DFT results

r²SCAN gives Ba₃GaTiN₄ (P1̄, #2) a cell volume per atom of 20.1 A^3/atom.

r²SCAN predicts that GeMoO₄ (P2₁/c, #14) has a cell volume per atom of 10.1 A^3/atom.

r2SCAN+rVV10 gives NiCoTe3 (P312) a cell volume per atom of 20.6 A^3/atom.

r2SCAN+rVV10 gives NbCuSiSb (Cmcm, #63) a cell volume per atom of 17.5 A^3/atom.

r²SCAN gives Mn₂TaGa (P4/mmm, #123) a cell volume per atom of 14.4 A^3/atom.

r²SCAN predicts that Ca2Gd2O5 (Cmcm) has a cell volume per atom of 14.4 A^3/atom.

HSE06 predicts that GdRuO₄ (Pca2₁, #29) has a cell volume per atom of 13.2 A^3/atom.

r2SCAN+rVV10 gives YCu5S4 (P-3m1) a cell volume per atom of 16.8 A^3/atom.

r2SCAN+rVV10 gives FeIn₂SiSe₆ (P4̄, #81) a cell volume per atom of 26.6 A^3/atom.

r²SCAN gives MnRu₃As₈ (P2/m, #10) a cell volume per atom of 17.1 A^3/atom.

r2SCAN+rVV10 predicts that YPd₃Bi₃ (C2/m, #12) has a cell volume per atom of 23.2 A^3/atom.

r²SCAN gives Sc₃TiPd₄Sb₄ (P4̄3m, #215) a cell volume per atom of 21.0 A^3/atom.

r2SCAN+U gives MnFeV₂O₆ (P1, #1) a cell volume per atom of 10.5 A^3/atom.

r2SCAN+rVV10 gives PdGaS₃ (C2/m, #12) a cell volume per atom of 22.0 A^3/atom.

GGA-PBEsol predicts that silver gallium sulfide (R3̄m, #166) has a cell volume per atom of 17.1 A^3/atom. Measurements on AgGaS2 (I-42d) find a volume of 21.30 Å³/atom (diffraction).

r²SCAN predicts that Ni₅B₃ (Pnma, #62) has a cell volume per atom of 8.7 A^3/atom.